Simulation summary

compound	symmetry	functional	remark	result	measured
lithium tin hydride (LiSnH3)	P4mm	DFT (PBEsol)	-	volumetric mass density 2.392 g/cm³; mean nearest-neighbor separation 2.020 Å; cell parameter a 4.157 Å; unit cell dimension c 5.168 Å; mean first-shell distance ⟨R⟩ for the H site 2.162 Å	-
α-MoB2	P6/mmm	DFT (PBEsol)	-	volumetric mass density 7.556 g/cm³; mean nearest-neighbor separation 1.958 Å; cell parameter a 3.017 Å; unit cell dimension c 3.278 Å; average distance from the Mo site to its 12 nearest neighbors 2.392 Å	density = 7.78 g/cm³ (hexagonal, theoretical density), a = 3.05, c = 3.113 Å (AlB2 type)
cesium neodymium telluride (CsNdTe2)	R-3m	DFT (PBEsol)	-	volumetric mass density 5.517 g/cm³; mean nearest-neighbor separation 3.306 Å; cell parameter a 4.594 Å; unit cell dimension c 26.30 Å; average distance from the Cs site to its 6 nearest neighbors 3.772 Å	a = 4.614, c = 26.539 Å (diffraction)
iron niobium oxide (FeNbO4)	I-4m2	DFT (PBE)	not the ground state	volumetric mass density 4.632 g/cm³; mean nearest-neighbor separation 1.992 Å; cell parameter a 3.880 Å; unit cell dimension c 10.13 Å; average distance from the Fe site to its 6 nearest neighbors 2.059 Å	-